According to PBEsol, a (010) slab of ordered Hf$_{0.6}$Ti$_{0.4}$C (Immm, #71) (9.0 Å thick film) has a density of states within about 0.2 eV of the Fermi level of 0.182 states/eV per atom.

At the r2SCAN+SOC level, Te$_\text{S}^{0}$ in CuScCaS$_{2}$Te (Cmcm, #63) (supercell size: 36 atoms, reference: pure elements) (remark: doubtful: it includes the strain energy of another functional's geometry) shows a formation energy of 1.27 eV.

At the r2SCAN level, AgZn2InS4 (I-42m) shows a lattice constant a of 5.588 Å and a lattice constant c of 11.23 Å.

According to PET-OMat-S (machine-learned potential), the Fe-Co-Ni compound FeCo$_{6}$Ni$_{5}$ (Immm, #71) (remark: without LO-TO splitting) has a highest zone-center phonon frequency of 260 cm-1.

According to PBEsol, a (010) slab of CsLiCdO$_{2}$ (cesium lithium cadmium oxide) (P$\bar{1}$, #2) (16.9 Å thick film) has an ionization energy of 3.80 eV.

At the optPBE-vdW level, the (001) surface of Ba2AuO4 (I4/mmm) (6.4 Å film) shows a calculated band gap of 0.00 eV.

At the PBEsol level, a neutral Eu vacancy in EuBi2O4Cl (P4/mmm) (32-atom cell, from the pure elements) shows a formation energy of 11.52 eV.

At the HSE12s level, TaNiSi (tantalum nickel silicide) (R$\bar{3}$m, #166) shows a calculated band gap of 0.00 eV.

At the PBEsol level, a (100) slab of Pt-Ni compound PtNi$_{3}$ (I4/mmm, #139) (9.0 Å thick film) shows a net magnetic moment of 0.63 μB/atom.

According to r2SCAN, the (100) surface of Al2O3 (Cmc21) (14.6 Å film) has an electron affinity of 6.43 eV. In experiments on Al2O3 (phase not stated), the electron affinity is 1.35 eV.

At the r2SCAN level, a (110) slab of ordered Mg$_{0.5}$Cd$_{0.5}$Te (Pmc2$_{1}$, #26) (15.8 Å thick film) shows an ionization energy of 5.83 eV.

At the HSE06 level, a (110) slab of Mo-Ru-Cu compound Mo$_{2}$RuCu (P4mm, #99) (4.5 Å thick film) (remark: doubtful: it includes the strain energy of another functional's geometry) shows a surface energy of 2.01 J/m2.

At the HISS level, Pb$_{4}$SnS$_{5}$ (lead tin sulfide) (I4/m, #87) shows a calculated band gap of 0.68 eV. Experimentally, Pb0.8Sn0.2S (alloy, Pnma) has a band gap of 1.22 eV (295 K, diffuse reflectance).

At the SevenNet-0 (machine-learned potential) level, S$_\text{Br}$ in Cs$_{2}$MoBr$_{6}$ (cesium molybdenum bromide) (Fm$\bar{3}$m, #225) (1-in-24 replacement) shows a substitution energy of 0.81 eV.

At the r2SCAN level, C$_\text{N}$ (next to 2 Ga and 2 In) in ordered In$_{0.25}$Ga$_{0.75}$N (Pmm2, #25) (1-in-16 replacement) shows a net spin moment of the cell of 1 μB and a largest spin moment on one atom of 0.410 μB.

According to LDA, Ge$_\text{P}$ (site 4 of 4) in In$_{2}$GaP$_{3}$ (indium gallium phosphide) (Pmm2, #25) (1-in-12 replacement) (remark: doubtful: it includes the strain energy of another functional's geometry) has a substitution energy of 1.39 eV.

According to r2SCAN, a (001) slab of Ag-Zn-Ga compound Ag$_{2}$Zn$_{8}$Ga (C2/m, #12) (19.0 Å thick film) has a density of states within about 0.2 eV of the Fermi level of 0.259 states/eV per atom.

According to HSE06, a (10$\bar{1}$0) slab of BaCu$_{2}$Si (barium copper silicide) (P6$_{3}$/mmc, #194) (10.7 Å thick film) has a work function of 2.73 eV.

According to vdW-DF2, Cd$_\text{Ag}$ in Zr-Ag compound Zr$_{3}$Ag (Pm$\bar{3}$n, #223) (1-in-8 replacement) has a density of states within about 0.4 eV of the Fermi level of 1.190 states/eV per atom.

According to vdW-DF2, Cu$_\text{i}^{0}$ in MgGa$_{2}$HfO$_{6}$ (magnesium gallium hafnium oxide) (R3, #146) (supercell size: 40 atoms, reference: pure elements) (remark: doubtful: it includes the strain energy of another functional's geometry) has a formation energy of 5.81 eV.

According to PBEsol, Cu$_\text{Pd}$ in PtPd$_{3}$Al$_{3}$Ge (platinum palladium aluminum germanide) (R3, #146) (1-in-12 replacement) has a density of states within about 0.4 eV of the Fermi level of 0.289 states/eV per atom.

According to HSE06, Ga$_\text{Te}^{0}$ in GaInZnSe$_{3}$Te (P1, #1) (supercell size: 35 atoms, reference: pure elements) (remark: doubtful: it includes the strain energy of another functional's geometry) has a formation energy of 2.35 eV.

At the PBEsol level, a neutral In-on-Ca antisite (14-fold site) in Ca5Cu2In (Fmmm) (32-atom cell) shows a density of states within about 0.4 eV of the Fermi level of 0.702 states/eV per atom.

At the RS-DDH level, Ge$_\text{Zn}$ in zinc tantalate (ZnTa$_{2}$O$_{6}$) (P4$_{2}$/mnm, #136) (1-in-4 replacement) shows a calculated widest gap near the Fermi level of 2.587 eV and a calculated gap between filled and empty levels of 2.587 eV. As measured, undoped ZnTa2O6 (Pbcn) has a band gap of 4.36 eV.

At the PET-OMat-S (machine-learned potential) level, Ni$_\text{Pd}$ in La-Y-Pd compound LaYPd$_{2}$ (P4/mmm, #123) (1-in-16 replacement) shows a substitution energy of 1.09 eV.

At the Hartree-Fock level, a neutral Rh vacancy in layered LiRhO2 (R-3m) (28-atom cell) shows a net spin moment of the cell of 3 μB.

At the LDA level, As$_\text{Te}$ (next to 3 In) in AgIn$_{5}$Te$_{8}$ (silver indium telluride) (P$\bar{4}$2m, #111) (1-in-16 replacement) (remark: doubtful: it includes the strain energy of another functional's geometry) shows a substitution energy of 0.63 eV.

At the r2SCAN level, a neutral Cl vacancy in Na3InCl6 (R-3) (30-atom cell) shows a net spin moment of the cell of 1.002 μB and a largest spin moment on one atom of 0.353 μB.

At the rVV10 level, ordered HfTe$_{0.5}$S$_{1.5}$ (P$\bar{3}$m1, #164) shows an energy of mixing from HfS2 and HfTe2 in the P-3m1 structure of 19.49 meV/atom.

At the GAM level, ZrHfTa3Co (I4/mmm) shows a density of states within about 0.4 eV of the Fermi level of 1.144 states/eV per atom.

According to HSE06, a (110) slab of Tl$_{4}$InBr$_{5}$ (thallium indium bromide) (I4/m, #87) (7.3 Å thick film) has a surface energy of 0.09 J/m2.

At the r2SCAN level, the (11-20) surface of Co3Cu (R-3m) (3.7 Å film) (remark: doubtful) shows a spin polarisation near the Fermi level of -65.19 %.